Formula & Space group & Case & Functional & Remark & Maximum zone-center phonon frequency (no LO-TO splitting) [cm^-1] & lab value \\
\hline
CdAs$_2$O$_6$ & #162 & under 3 GPa pressure & PET-OMat-S (machine-learned potential) & without LO-TO splitting & 719 & - \\
B3 BeSe & - & under 20 GPa pressure & DFT-PBEsol & without LO-TO splitting & 645 & BeSe (F-43m): highest zone-centre phonon = 501 cm⁻¹ (film, Raman scattering) \\
Pd3Pb & Pm-3m & - & DFT-PBEsol & without LO-TO splitting & 188 & - \\
LiI & Fm-3m & - & DFT-PBE & without LO-TO splitting & 118 & LiI (Fm-3m): highest zone-centre phonon = 144 cm⁻¹ (film, far-infrared transmission) \\
beta-SrBr$_2$ & #225 & - & DFT-PBEsol & without LO-TO splitting & 113 & - \\
delafossite CuGaO2 & R-3m & at 15 GPa & DFT-PBEsol & without LO-TO splitting & 775 & CuGaO2 (rhombohedral delafossite, R-3m) at ambient pressure: highest zone-centre phonon = 729 cm⁻¹ (Raman spectroscopy) \\
anti-CdI2-type Ta$_2$C & - & biaxially strained by -2.4% in the (0001) plane & DFT-PBEsol & without LO-TO splitting & 698 & - \\
AuAg$_2$Sn & #187 & - & DFT (r2SCAN) & without LO-TO splitting & 150 & - \\
Nb$_2$ZrC & #194 & - & PET-OMat-S (machine-learned potential) & without LO-TO splitting & 587 & - \\
InGaN2 & R-3m & - & PET-OMAD-S (machine-learned potential) & without LO-TO splitting & 532 & - \\
fluorite-type LuH$_2$ & #225 & - & DFT-PBE & without LO-TO splitting & 1182 & highest zone-centre phonon = 1200 cm⁻¹ (powder, Raman spectroscopy) \\
TiSi$_2$C$_3$ & #119 & biaxially strained by +0.5% in the (001) plane & DFT-PBEsol & without LO-TO splitting & 816 & - \\